Within DFT-PBEsol, Zr5Al2C3 (R-3m) (-0.8% uniaxial strain along [0001]) is found to have an average volume per atom of 16.1 A^3/atom.

Within PET-OMat-S (machine-learned potential), Zn2SSe (#115) (-1.5% biaxial strain parallel to (110)) is found to have an average volume per atom of 21.6 A^3/atom.

Sr2ScNbO6 (#123) was studied in DFT-PBEsol, where its average volume per atom equals 13.2 A^3/atom.

Within PET-OMAD-S+D3(BJ) (machine-learned potential), Hf2Si3C5 (#156) (+3% biaxial strain parallel to (11-20)) is found to have an average volume per atom of 12.8 A^3/atom.

Within DFT-PBE, Zn3Ge (#139) is found to have an average volume per atom of 16.4 A^3/atom.

LiNbO3 (#38) was studied in DFT (LDA), where its average volume per atom equals 12.0 A^3/atom. Experiment gives LiNbO3 (R3c) a volume of 10.55 Å³/atom (diffraction).

Within DFT-PBE, InAlO3 (#155) is found to have an average volume per atom of 10.9 A^3/atom.

ZrO2 (P42/nmc) was studied in SevenNet-0 (machine-learned potential), where its average volume per atom equals 11.8 A^3/atom. Measurements on ZrO2 (P42/nmc) find a volume of 11.13 Å³/atom (diffraction).

Within PBE+U, Ba3V2Si4O14 (#5) is found to have an average volume per atom of 13.9 A^3/atom.

ZnSnO2 (#99) was studied in r2SCAN+D3(BJ), where its average volume per atom equals 16.8 A^3/atom.

Within DFT (r2SCAN), Ru2AsSe (#25) is found to have an average volume per atom of 16.6 A^3/atom.

Within PET-OMat-S (machine-learned potential), CrFeCoCd (F-43m) is found to have an average volume per atom of 14.6 A^3/atom.